formula, space group, functional, remark, result, measured
TlSe, Fm-3m, r2SCAN+rVV10, -, mean atomic volume 26.6 Å³/atom, TlSe (I4/mcm): volume = 28.02 Å³/atom (diffraction)
MgCl2(0001) on an In4Sn3O12(01-1) substrate, -, r2SCAN+rVV10, -, work of separation (WoS) 0.332 J/m2; minimum interfacial distance 3.16 Å; interface dipole potential step ΔV -0.455 eV, -
monolayer WS2 on Y(0001), -, r2SCAN+rVV10 with HSE06 band edges, "this method failed a lab check: a barrier's change between two contacts, against spectra", electron Schottky barrier 0.521 eV; hole Schottky barrier 1.55 eV, -
CuPd(110)/delafossite-structured CuAlO2(01−12) interface, -, r2SCAN+rVV10, -, equilibrium interfacial distance d_0 2.05 Å, -
ZnGa2GeP4, I-4, QSGW with the vertex, -, fundamental gap from vertex-corrected quasiparticle self-consistent GW 1.88 eV; minimum direct band gap from QSGW with vertex corrections 2.08 eV, -
Pna21 BeSiN2(010) on R-3c Ga2O3(10-11), -, r2SCAN+rVV10, -, work of separation (WoS) 2.38 J/m2; minimum interfacial distance 1.60 Å; interface dipole potential step ΔV 0.177 eV, -
orthorhombic CaSnO3(001)/MgB7(010), -, r2SCAN+rVV10 with HSE06 band edges, -, hole barrier from the film into the substrate -3.23 eV; electron barrier from the substrate into the film -1.18 eV, -
tetragonal MoO2(100)/AgInTe2(110), -, r2SCAN+rVV10 with HSE06 band edges, this method failed a lab check: a barrier's change between two metals on one substrate, electron Schottky barrier 0.878 eV; hole Schottky barrier -0.0808 eV, -
LaOF(100)/LaSb5O12(10-14), -, r2SCAN+rVV10 with HSE06 band edges, -, hole barrier from the film into the substrate 0.295 eV; electron barrier from the substrate into the film 1.98 eV, -
SiGe (28.125% Ge)–SiGe (71.875% Ge) heterointerface (substrate: Si0.625Ge0.375(001)), -, HSE06 + SOC, -, electron barrier from the first layer into the second layer 0.269 eV; hole barrier from the first layer into the second layer -0.417 eV; calculated band gap of the first layer 0.959 eV; calculated band gap of the second layer 0.811 eV, -
BaS(100)/ScAuSn(100), -, r2SCAN+rVV10 with HSE06 band edges, -, hole barrier from the film into the substrate -3.28 eV; electron barrier from the substrate into the film -0.375 eV, -
P63/mmc Ti2AlN(10-10) on P63mc ZnO(10-10), -, r2SCAN+rVV10, this method failed a lab check: work of separation, work of separation (WoS) 1.51 J/m2, -
KTaO3(110)/Y2Ti2O7(110), -, r2SCAN+rVV10 with HSE06 band edges, -, hole barrier from the film into the substrate -0.110 eV; electron barrier from the substrate into the film -1.18 eV, -
2D heterostructure HfS2/WSSe, -, r2SCAN+rVV10 with HSE06 band edges, this method failed a lab check: barrier for holes, hole barrier from the bottom layer into the top layer 1.62 eV, -
zirconium trialuminide, P4/mmm, r²SCAN, -, magnetic moment per atom 0.00 μB/atom, -
SrSb2O6(10-12) on a Ta3N5(110) substrate, -, r2SCAN+rVV10, -, work of separation (WoS) 1.58 J/m2; minimum interfacial distance 2.09 Å; interface dipole potential step ΔV 0.530 eV, -
MgBr2(0001) on a GeSe(100) substrate, -, r2SCAN+rVV10, -, work of separation (WoS) 0.227 J/m2; minimum interfacial distance 3.51 Å; interface dipole potential step ΔV -0.131 eV, -
GeAsSe(001) on a CaO(100) substrate, -, r2SCAN+rVV10, -, work of separation (WoS) 0.346 J/m2; minimum interfacial distance 3.01 Å; interface dipole potential step ΔV 0.473 eV, -
alpha-quartz silica, P3221, G₀W₀@r2SCAN, -, smallest direct bandgap in single-shot GW (G₀W₀) with spin–orbit effects 10.06 eV; calculated energy difference between the lowest direct and fundamental quasiparticle gaps (G₀W₀ including spin–orbit coupling) 0.31 eV, -
hexagonal GaN(10-10) on an AlGaN2(010) [wurtzite (10-10)] substrate, -, r2SCAN+rVV10, -, work of separation (WoS) 4.33 J/m2; minimum interfacial distance 1.93 Å; interface dipole potential step ΔV 0.127 eV, -
BaF2(110)/cubic BN(110), -, r2SCAN+rVV10 with HSE06 band edges, -, hole barrier from the film into the substrate -2.87 eV; electron barrier from the substrate into the film 0.169 eV, -
BiAl0.5Sc0.5O3–NaSbO3 heterointerface (substrate: SrTiO3(001)), -, a dielectric-dependent hybrid + SOC, this method failed a lab check: barrier for electrons, electron barrier from the first layer into the second layer -1.51 eV, -
"monoclinic MoO2(10-1)/SnSe(100) (Pnma), coincidence cell 2", -, r2SCAN+rVV10 with HSE06 band edges, this method failed a lab check: a barrier's change between two metals on one substrate, electron Schottky barrier 0.996 eV; hole Schottky barrier -0.0135 eV, -
Sr2TiO4(001)/Ta2O5(110), -, r2SCAN+rVV10 with HSE06 band edges, -, hole barrier from the film into the substrate -0.164 eV; electron barrier from the substrate into the film -1.32 eV, -
LiI(100) on a RuP2(101) substrate, -, r2SCAN+rVV10, -, work of separation (WoS) 0.515 J/m2; minimum interfacial distance 2.63 Å; interface dipole potential step ΔV -0.983 eV, -
V3Si on InAs(110), -, r2SCAN with HSE06 band edges, this method failed a lab check: a barrier's change between two contacts on one III–V crystal; this method failed a lab check: a barrier's change between two nitrides or other such compounds on Si or Ge, electron Schottky barrier -0.264 eV; hole Schottky barrier 0.513 eV, -
Hf2Si(001)/Ca2Si(100), -, r2SCAN+rVV10 with HSE06 band edges, this method failed a lab check: a barrier's change between two metals on one substrate, electron Schottky barrier -0.0632 eV; hole Schottky barrier 0.740 eV, -
P-3m1 SrMg2Bi2(10-11) on P63/m Si3N4(10-10), -, r2SCAN+rVV10, -, work of separation (WoS) 1.62 J/m2; minimum interfacial distance 2.01 Å; interface dipole potential step ΔV -1.12 eV, -
"Pnma Cr3C2(001) on Pnma SrSnO3(001), fit 2", -, r2SCAN+rVV10 with HSE06 band edges, this method failed a lab check: a barrier's change between two metals on one substrate, electron Schottky barrier 0.00280 eV; hole Schottky barrier 3.57 eV, -
LiCl(100) on a KLaO2(10-14) substrate, -, r2SCAN+rVV10, -, work of separation (WoS) 0.718 J/m2; minimum interfacial distance 1.92 Å; interface dipole potential step ΔV 2.11 eV, -
"ZnF2(100) on a HfSiO4(110) substrate, coincidence cell 2", -, r2SCAN+rVV10, -, work of separation (WoS) 2.02 J/m2; minimum interfacial distance 1.96 Å; interface dipole potential step ΔV -0.175 eV, -
InGa3O6, P-1, r²SCAN, -, enthalpy of formation -2.02 eV/atom, -